Calculated properties

Our DFT code (PBEsol) run on defect in Si with 1 extra C and 2 extra Si (q = +2, structure 515456) finished: relative energy (starting structure = 0) = -2.69 eV
r²SCAN run on alpha-Ta5Si3, (112)-oriented surface finished: work function = 3.88 eV
r2SCAN+rVV10 run on cubic CsI [Fm-3m, no. 225] finished: ΔEf = -1.76 eV atom⁻¹ [lab value: CsI (Pm-3m): formation enthalpy = -346.6 kJ/mol, or -1.796 eV/atom (298.15 K, evaluated thermochemical data)]
VASP (PBE, initial state) run on H3CO-Si(NH)-CH2-Si-H dimer configuration finished: Si 2p core-level shift of the right atom = -0.03 eV
Our DFT code (r2SCAN, Freysoldt) run on threefold-coordinated F adjacent to Al in polar HfO2 at Δμ(O) = −3.3 eV finished: vertical excitation energy of the first trapped electron to the conduction band edge = 0.904 eV, BE = 0.540 eV
r²SCAN run on hexagonal Hf4CS [P6_3/mmc, no. 194], (0001)-oriented surface finished: E_surf = 1.57 J m-2
r²SCAN run on orthorhombic Zr2Ir2Zn [Immm, no. 71], (112)-oriented surface finished: E_surf = 1.70 J m-2
r2SCAN+rVV10 run on tetragonal Pa3In [I4/mmm, no. 139], (001)-oriented surface finished: E_surf = 1.82 J m-2
HSE run on wurtzite ZnO [P63mc] finished: theoretical direct gap Eg^dir = 2.53 eV [lab value: band gap = 3.3 eV (298 K)]
HSE run on orthorhombic CsNO2 [Cmcm, no. 63] finished: theoretical direct gap Eg^dir = 4.43 eV
r2SCAN+rVV10 run on orthorhombic BaGa2SiTe6 [I222, no. 23] finished: net spin moment = 0.00 μB per atom
VASP (PBEsol with hybrid band edges) run on GaSe, doped with 10^16.55 cm⁻³ Be, grown at 550 °C with anion share 1 finished: log10 p (cm^-3) = 13.67, base-10 logarithm of the compensating charge per cubic centimeter = 16.15, dopant chemical potential relative to saturation = 0.134 eV